Simulation summary

Ti2ZnAl3 [Cmmm]
functional: PET-OMat-S (machine-learned potential)
remark: without LO-TO splitting
highest optical phonon frequency at Γ: 335 cm-1

FeInBaF6 [P3m1, trigonal]
functional: HSE06
calculated band gap: 2.65 eV

scheelite VLuO4
functional: r2SCAN
mean atomic volume: 11.3 Å³/atom
experiment: VLuO4 (I41/amd): volume = 12.80 Å³/atom (298 K, diffraction)

Ir3Cu3V2 [P-6m2, hexagonal], in the unit cell of V2Ru3Ir3
functional: LDA (VWN)
density of electronic states g(E) within roughly 0.2 eV on either side of the Fermi level: 0.742 states/eV per atom

BiSc2NaO6 [R3, rhombohedral]
functional: HSE06
calculated smallest valence-to-conduction band gap at the same k-point: 3.533 eV

MgBiS2I [C2/m]
functional: r2SCAN
calculated band gap: 2.06 eV

CuPdHf [I4mm, tetragonal]
functional: RPA@r2SCAN
formation energy: -0.55 eV/atom

TiSi3C4 [P-4m2, tetragonal], at a pressure of 4 GPa
functional: r2SCAN
volume change: -1.835 %

NiSi2P3 [Imm2], +1% uniaxial strain along [100]
functional: r2SCAN
remark: without LO-TO splitting
highest optical phonon frequency at Γ: 515 cm-1

Sr3CaSO3 [Pm-3m]
functional: SG4
average ε∞: 4.388
n_avg (long-wavelength limit, mean over directions): 2.095
linear birefringence (e-ray index minus o-ray index): 0.000

SnZrHf2Se8 [P3m1, trigonal], sheared by +3.6% between the [11-20] and [0001] axes
functional: rVV10
frequency of the lowest Γ-point optical mode (negative values denote imaginary frequencies): 12.32 cm-1

Li3As [Pm-3n, cubic], in the unit cell of Li3P
functional: WC
calculated smallest valence-to-conduction band gap at the same k-point: 0.876 eV

PdRa2O3 [Immm, orthorhombic]
functional: HSE06
mean atomic volume: 18.7 Å³/atom

Cs2PbCl2At2 [I4/mmm]
functional: LDA+SOC
remark: doubtful
mh* (harmonic average over directions): 1.068 m₀

ZnCu5Se [P4/mmm, tetragonal]
functional: PBEsol
B0: 123 GPa

Co3RhPd [Cmmm, orthorhombic]
functional: BEEF-vdW
remark: doubtful: it includes the strain energy of another functional's geometry
formation energy: 0.10 eV/atom

CuRh2Nb [P4/mmm, tetragonal]
functional: r2SCAN
a-axis lattice constant: 3.980 Å
lattice constant c: 3.544 Å
density: 10.72 g/cm³
mean distance to the closest neighbouring atom: 2.664 Å

ZnCuLa2Si2 [Amm2, orthorhombic]
functional: HSEsol
density of electronic states g(E) within roughly 0.4 eV on either side of the Fermi level: 0.537 states/eV per atom

AgMgRbTe2 [I-4m2, tetragonal], uniaxial strain ∥ [001]: -1%
functional: r2SCAN
remark: without LO-TO splitting
highest optical phonon frequency at Γ: 251 cm-1

Al2SrO4 [P2_1/m, monoclinic]
functional: r2SCAN
mean atomic volume: 11.1 Å³/atom
experiment: Al2SrO4 (P21): volume = 13.71 Å³/atom (diffraction)

In4CuNi [P4/mmm, tetragonal]
functional: r2SCAN
mean atomic volume: 20.1 Å³/atom

Ga3BAs4 [P-4m2, tetragonal]
functional: HSE06
mean atomic volume: 20.4 Å³/atom

Al2In3As3Sb2 [R3m, rhombohedral], (10-10) biaxial strain, ε = +1.5%
functional: r2SCAN
E_strain: 4.165 meV atom⁻¹
half-trace of the in-plane stress tensor (compression negative): 1.554 GPa

Cu3PtLa2 [Pmm2, orthorhombic]
functional: r2SCAN+rVV10
density of electronic states g(E) within roughly 0.4 eV on either side of the Fermi level: 0.604 states/eV per atom